## orthorhombic WCrNi2P4 [Pmmn]
DFT (r2SCAN) results
formation energy per atom: -0.5 eV per atom

## trigonal Nb3C2S2 [P-3m1], (0001)-oriented surface
DFT (r2SCAN) results
surface energy: 0.1 J/m²

## orthorhombic AgTa2O6 [Pbcn]
DFT (r2SCAN) results
V/N: 12 Å^3/atom

## orthorhombic SrCa(CO3)2 [Pmc21]
DFT (r2SCAN) results
net spin moment: 0.0 μ_B/atom

## Pd7Al8 [Pm-3m]
DFT (r2SCAN) results
density: 7.20 g cm⁻³
signed distance to the hull of all other phases (positive above): 59 meV atom⁻¹
cohesive energy: 4.66 eV per atom
D(EF): 0.32 per eV per atom

## cubic Pa3P4 [I-43d], (1 0 0)-oriented surface
DFT (r2SCAN) results
surface energy: 1.4 J/m²

## Ga5O6(BO3) [Cmc21]
hybrid DFT (HSE06) results
calculated band-gap energy: 5.1 eV

## Hf3Zr3Si3P2Se [Cmcm]
DFT (r2SCAN) results
formation energy per atom: -1.1 eV per atom

## triclinic Sr2Ca3V3O13 [P-1]
r2SCAN+rVV10 results
bulk modulus B: 83 GPa

## cubic MnFeRh2 [Fm-3m], point defect V(Fe) (q = 0)
DFT (r2SCAN) results
vacancy-induced Δμ_tot: -6.28 μB

## orthorhombic Ir2SnSb4Te [Pnnm]
DFT (r2SCAN) results
net spin moment: 0.0 μ_B/atom

## monoclinic Li7MgGa3Al4O15 [C2/m]
DFT (r2SCAN) results
formation energy per atom: -2.6 eV per atom

## orthorhombic AgTaS3 [Cmcm]
r2SCAN+rVV10 results
V/N: 18 Å^3/atom
observed: volume 18.39 Å³/atom (diffraction)

## orthorhombic Cd2ZnBeSe4 [Pmn21]
hybrid DFT (HSE06) results
calculated band-gap energy: 2.2 eV

## hexagonal MnV2Te3 [P63/mcm]
DFT (r2SCAN) results
net spin moment: 0.0 μ_B/atom

## trigonal Mg2BePCl3 [P-3m1], point defect H(i)
r2SCAN+rVV10, against HSE06's band edges results
EC − ED: 1.50 eV
acceptor CTL w.r.t. VBM: 0.91 eV
energy separation between the deepest defect level and the nearest band edge: 0.91 eV
ΔE_form(H_i, q = +1, EF = E_VBM) for a H2 gas reservoir: 1.54 eV